Calculated properties

Calculations on BaSrCdSb2 (Cm) with SCAN (remark: doubtful: it includes the strain energy of another functional's geometry) yield a mixing energy relative to Ba₂CdSb₂ and Sr₂CdSb₂ in the Cmc21 structure of 4.868 meV per atom.
Calculations on rhombohedral BaPdInAl (R3m, rhombohedral) with PBEsol yield a room-temperature resistivity of 53.7 μΩ·cm.
With PET-OMAD-S+D3(BJ) (machine-learned potential), we obtain for orthorhombic Cl₃F (Cmc2₁, orthorhombic) (P = 4 GPa) (remark: without LO-TO splitting) a highest Γ-point phonon frequency of 477 cm^-1.
With HSE06, we obtain for triclinic AgCuVSO₃ (P1, triclinic) a V/N of 16.3 Å^3/atom.
Calculations on Ti2NbAl5 (Pmmm) with PBEsol yield a room-temperature resistivity of 15.3 μΩ·cm.
Calculations on tetragonal La₂ScAg₃ (P4/mmm, tetragonal) with HSEsol yield a lowest zone-centre optic mode frequency (negative when imaginary) of 55.36 cm^-1.
Calculations on Mg4CdO5 (I4/m) with WC yield an average electron effective mass of 0.29 m_0.
Calculations on tetragonal NbNi₂Ag (P4/mmm, tetragonal) with r2SCAN yield a density of states within about 0.2 eV of the Fermi energy of 0.739 states/eV per atom and an average electron speed at the Fermi level of 3.872 10⁵ m/s.
With PBEsol, we obtain for tetragonal Ti₄Ni₄In₂BiSb (I-4, tetragonal) (-1% equibiaxial strain in (001)) an elastic strain energy of 2.762 meV per atom and a mean in-plane normal stress in the tension-positive convention of -2.616 GPa.
Calculations on rhombohedral NaSe (R3m, rhombohedral) with PBEsol yield a lowest zone-centre optic mode frequency (negative when imaginary) of 78.08 cm^-1.
Calculations on trigonal V₂O (P-3m1, trigonal) with r2SCAN yield a density of states within about 0.2 eV of the Fermi energy of 0.645 states/eV per atom, an average electron speed at the Fermi level of 2.615 10⁵ m/s, a direction-averaged Drude plasma frequency of 3.866 eV, an in-plane Drude plasma frequency of 4.544 eV, a Drude ħω_p (c-axis component) of 1.879 eV and a product of resistivity and electron mean free path, averaged over directions of 11.81 10⁻¹⁶ Ω m².
With optB88-vdW, we obtain for TiNbVBi (I4/mmm) a density of states within about 0.2 eV of the Fermi energy of 0.831 states/eV per atom.
Calculations on orthorhombic NbW₃ (Immm, orthorhombic) (P = 8 GPa) with SevenNet-0 (machine-learned potential) yield a V/N of 16.2 Å^3/atom.
With PET-OMat-S (machine-learned potential), we obtain for rhombohedral Zn₇S₂Se₂Te₃ (R3m, rhombohedral) a V/N of 25.1 Å^3/atom.
Calculations on cubic CrFe₄Pt (F-43m, cubic) with PBEsol (remark: doubtful) yield a net magnetic moment μ of 0.98 μ_B/atom.
When Cu2GaAlTe4 (alloy, I-42d) is measured, the band gap is 1.65 eV (film, optical absorption). Calculations on tetragonal Cu₂GaAlTe₄ (I-4, tetragonal) with HSE06 yield a calculated lowest direct bandgap of 1.675 eV and an orientationally averaged effective hole mass (harmonic average) of 0.309 m_0.
Calculations on ReAlGe (P4/nmm) (on the lattice of ReAlSi) with HSE06 yield a calculated lowest direct bandgap of 1.500 eV.
Calculations on monoclinic BaCu₂SiTe₃Se (Cm, monoclinic) with HSE06 yield a calculated electronic band gap of 1.22 eV.
Calculations on anti-CdI2-type Ti₂O (P-3m1, trigonal) with PBEsol yield a lowest zone-centre optic mode frequency (negative when imaginary) of 163.2 cm^-1.
Calculations on Mg4CdZnO6 (C2/m) with r2SCAN yield a V/N of 10.0 Å^3/atom.
With r2SCAN+SOC, we obtain for tetragonal V₂AuCu (P4/mmm, tetragonal) a density of states within about 0.2 eV of the Fermi energy of 1.012 states/eV per atom and an average electron speed at the Fermi level of 3.147 10⁵ m/s.
With r2SCAN, we obtain for trigonal Ca₂YS₃ (P-3m1, trigonal) (-3% axial strain in the [0001] direction) a density of states within about 0.2 eV of the Fermi energy of 0.228 states/eV per atom, an elastic strain energy of 6.224 meV per atom and an axial stress under uniaxial loading (tensile positive) of -2.928 GPa.
With PBEsol, we obtain for A15 Nb₃In (-0.5% equibiaxial strain in (110)) a lowest zone-centre optic mode frequency (negative when imaginary) of 52.25 cm^-1.
With HSE06, we obtain for orthorhombic CuPSe (Pmn2₁, orthorhombic) (remark: doubtful: it includes the strain energy of another functional's geometry) a ΔHf of 0.06 eV atom⁻¹.